DFT results

## Te [Pm-3m, No. 221], ε_[110] = -2%, uniaxial
rSCAN results
DOS near EF (about ±0.2 eV): 0.557 states/eV per atom
average Fermi velocity: 15.69 10⁵ m/s
σ_uniaxial (tensile > 0): -0.383 GPa

## In6P5As [P3m1]
MACE-MPA-0 (machine-learned potential) results
heat of formation: -0.23 eV/atom

## HfRu2IrO8 [Pmmm, No. 47], biaxially strained by +1.5% in the (100) plane
GGA-PBE results
largest Ir–ligand distance in the first coordination shell: 2.031 angstrom
perpendicular strain ε⊥ along the (100) normal: -0.943 %

## Ge2Bi2S2Te3 [Cm, No. 8]
r2SCAN meta-GGA results
average distance from the Bi site to its 6 nearest neighbors: 3.061 angstrom

## TaMoCSi [R3m], +0.8% biaxial strain in the (0001) plane
MS2 results
DOS near EF (about ±0.2 eV): 0.780 states/eV per atom
average Fermi velocity: 3.758 10⁵ m/s

## AlNbO4 [P21/c, No. 14]
GGA-PBEsol results
shear sound speed (polycrystalline): 4.130 km/s
Debye temperature from elastic constants: 653.6 K

## Li2SbNbO6 [R-3, No. 148], ε_[0001] = +0.75%, uniaxial
GGA-PBE results
atomic volume: 11.1 Å³/atom

## ScCu3Se3 [R-3, No. 148]
HSEsol results
theoretical lowest direct bandgap: 1.792 eV

## Ta3AlC2 [P63/mmc, No. 194], ε_[0001] = +1.5%, uniaxial
DFT-LDA results
a-axis length: 3.054 angstrom
c-axis lattice parameter: 19.30 angstrom
ρ: 12.65 g cm⁻³
⟨dNN⟩: 2.288 angstrom
shortest Ta–neighbor distance in the first coordination shell: 2.168 angstrom
largest Ta–ligand distance in the first coordination shell: 2.200 angstrom
experiment: unstrained Ta3AlC2 (P63/mmc): a = 3.09, c = 19.16 Å, density = 12.2 g/cm³ (theoretical density from lattice parameters)

## Ti2CuAl3 [Cm], -0.75% biaxial strain in the (010) plane
EAM (force field) results
energy relative to the unstrained structure: 0.512 meV/atom
average in-plane stress (σxx + σyy)/2 (tensile > 0): -0.689 GPa

## zincblende BN
DFT-LDA results
static dielectric constant: 6.7
experiment: static permittivity = 7.1 (zincblende)

## orthorhombic GeS [Pnma], +2% biaxial strain in the (100) plane
PBE0 results
theoretical energy gap: 2.75 eV
experiment: unstrained GeS (Pnma): band gap = 1.59 eV (single crystal, room-temperature absorption)

## rocksalt SnTe, under 1 GPa
mBJ results
theoretical lowest direct bandgap: 0.177 eV
experiment: SnTe (Fm-3m) at ambient pressure: band gap = 0.18 eV

## HfSnSSe3 [P3m1], at 4.5 GPa
PBE+D3(BJ) results
remark: without LO-TO splitting
highest optical phonon frequency at Γ: 337 cm⁻¹

## FeO [P42/mmc, No. 131]
PBE+U results
remark: not the ground state; doubtful
atomic volume: 12.6 Å³/atom
experiment: FeO (R-3m): volume = 10.07 Å³/atom (8 K, diffraction)

## SiO2 [C2221, No. 20], (100)-plane biaxial strain: -4.5%, cell clamped out of plane
r2SCAN meta-GGA results
CBM effective mass: 0.53 m₀
experiment: SiO2 (amorphous): electron mass = 0.5 m_e (film, tunnelling effective mass, thermally grown thin oxide, Fowler-Nordheim tunnelling)